- CoGe [P63/mmc]: DFT-r2SCAN DOS within ~0.2 eV of E_F 0.523 states/eV per atom
- Fe3 Mn2 Sn3 [No. 47]: DFT-r2SCAN DOS within ~0.2 eV of E_F 0.464 states/eV per atom, degree of spin polarisation around E_F -26.51 %, highest spin magnetic moment among all atomic sites 3.381 μB
- Ba2 Co1 Li1 N1 [No. 123], at the lattice parameters of Ba₂CoAgN: BEEF-vdW DOS within ~0.2 eV of E_F 0.600 states/eV per atom, Hill shear modulus 24.34 GPa, Young's modulus (Voigt–Reuss–Hill average) 61.86 GPa, elastic constant C11 81.86 GPa, elastic constant C12 12.44 GPa, elastic constant C13 14.60 GPa
- Ba1 Ge2 Rh3 [No. 191]: DFT-PBEsol (remark: doubtful) DOS within ~0.2 eV of E_F 0.266 states/eV per atom
- face-centered cubic Co: r²SCAN-L DOS within ~0.2 eV of E_F 1.070 states/eV per atom, average Fermi velocity 3.961 10⁵ m/s, degree of spin polarisation around E_F -74.23 %, highest spin magnetic moment among all atomic sites 1.729 μB, relative energy E_rel (reference: Pm3̄n structure) -72.88 meV per atom [experiment: Co (cubic close-packed (fcc), nanocrystalline, Fm-3m): ordered moment 1.8 μB (film, 21.6 nm, for Co, 300 K, SQUID magnetometry)]
- SrIr2Si2 [I4/mmm]: r²SCAN+rVV10 DOS within ~0.2 eV of E_F 0.244 states/eV per atom
- RhSn [P213]: BEEF-vdW DOS within ~0.2 eV of E_F 0.316 states/eV per atom
- Cd2 Se5 Sn2 Zn1 [No. 160], under 3 GPa: vdW-DF2 DOS within ~0.2 eV of E_F 0.120 states/eV per atom
- VCo5Al2 [R-3m]: DFT (LDA) (remark: doubtful: the run may have ended in a false, metastable or unconverged electronic or spin state) DOS within ~0.2 eV of E_F 2.031 states/eV per atom, highest spin magnetic moment among all atomic sites 0.011 μB
- Ag2 Ni3 Rh1 [No. 38]: DFT-HSE06 DOS within ~0.2 eV of E_F 0.276 states/eV per atom, degree of spin polarisation around E_F -19.89 %, highest spin magnetic moment among all atomic sites 1.006 μB
- Ni2AgCu5 [Pmm2], -1% uniaxial strain along [100]: HISS DOS within ~0.2 eV of E_F 0.273 states/eV per atom, E(ε) − E(0) 0.574 meV per atom, σ (uniaxial, tension positive) -1.357 GPa
- Ga2 Ti1 [No. 65], ε_[010] = -2.4%, uniaxial: AM05 DOS within ~0.2 eV of E_F 0.378 states/eV per atom
- ScNb3C2P2 [P3m1], +0.5% uniaxial strain along [1-100]: HISS DOS within ~0.2 eV of E_F 0.178 states/eV per atom, E(ε) − E(0) 0.280 meV per atom, σ (uniaxial, tension positive) 1.450 GPa
- Co1 Ge2 V1 [No. 129], +1% (001) biaxial strain, out-of-plane dimension fixed: DFT-PBEsol DOS within ~0.2 eV of E_F 0.769 states/eV per atom, E(ε) − E(0) 3.277 meV per atom, avg. in-plane stress (+ = tension) 3.803 GPa
- O4 W1 Y1 [No. 65]: DFT-PBEsol DOS within ~0.2 eV of E_F 0.432 states/eV per atom
- beta-ZrSi [No. 63], -3% uniaxial deformation along [001], cell otherwise fixed: DFT-r2SCAN DOS within ~0.2 eV of E_F 0.243 states/eV per atom, average Fermi velocity 5.463 10⁵ m/s, E(ε) − E(0) 13.98 meV per atom, σ (uniaxial, tension positive) -8.838 GPa
- Co1 Ni1 [No. 221]: mBEEF DOS within ~0.2 eV of E_F 0.966 states/eV per atom, average Fermi velocity 3.930 10⁵ m/s, degree of spin polarisation around E_F -68.50 %, highest spin magnetic moment among all atomic sites 1.984 μB [experiment: Co1 Ni1 (alloy, Fm-3m): ordered moment 1.8 μB (for Co, neutron diffuse scattering)]
- Cr1 Ir7 [No. 225]: MS-PBEl DOS within ~0.2 eV of E_F 0.773 states/eV per atom, degree of spin polarisation around E_F 17.16 %, highest spin magnetic moment among all atomic sites 2.363 μB
- Hf1 N1 Sc1 [No. 187], under 7.5 GPa: OFR2 DOS within ~0.2 eV of E_F 0.350 states/eV per atom
- Fe3 Pd3 Pt2 [No. 47]: WC DOS within ~0.2 eV of E_F 0.737 states/eV per atom, degree of spin polarisation around E_F -49.50 %, highest spin magnetic moment among all atomic sites 3.293 μB
- Ag1 Co1 Cu1 [No. 107], under 8 GPa: DFT (LDA) DOS within ~0.2 eV of E_F 1.057 states/eV per atom, average Fermi velocity 2.924 10⁵ m/s, degree of spin polarisation around E_F -72.22 %, highest spin magnetic moment among all atomic sites 1.544 μB
- Pb4SO3 [P-43m]: DFT (LDA) DOS within ~0.2 eV of E_F 0.209 states/eV per atom
- Nb2SiC [P63/mmc]: AM05 DOS within ~0.2 eV of E_F 0.354 states/eV per atom
- Cu3 O5 Sr2 [No. 65]: DFT (LDA) DOS within ~0.2 eV of E_F 0.319 states/eV per atom